According to PBEsol, zinc-blende ZnO has a mean atomic volume of 11.8 Å3/atom. In the lab, ZnO (P63mc) shows a volume of 11.90 Å³/atom (293 K, diffraction).
At the PBEsol level, MgCdS2 [R3m] shows a mean atomic volume of 23.6 Å3/atom.
According to LDA, cubic strontium titanate has a mean atomic volume of 11.5 Å3/atom. Experimentally, SrTiO3 (Pm-3m) has a volume of 11.91 Å³/atom (diffraction).
At the PBEsol level, InV2HfC [P4/mmm] shows a mean atomic volume of 14.6 Å3/atom.
According to PBEsol, cubic cadmium telluride (uniaxial [110] strain of +4.5%) has a mean atomic volume of 34.6 Å3/atom. In the lab, unstrained CdTe (F-43m) shows a volume of 34.01 Å³/atom (diffraction).
At the MACE-MPA-0 (machine-learned potential) level, Al3InSb4 [Amm2] shows a mean atomic volume of 31.3 Å3/atom.
According to PBEsol, Ru3Ir [Pm-3m] has a mean atomic volume of 13.5 Å3/atom.
According to PBEsol, Au8NbTa [Cmmm] (remark: doubtful: it relaxed to a cell whose proportions differ from the given one's by over 8%) has a mean atomic volume of 17.0 Å3/atom.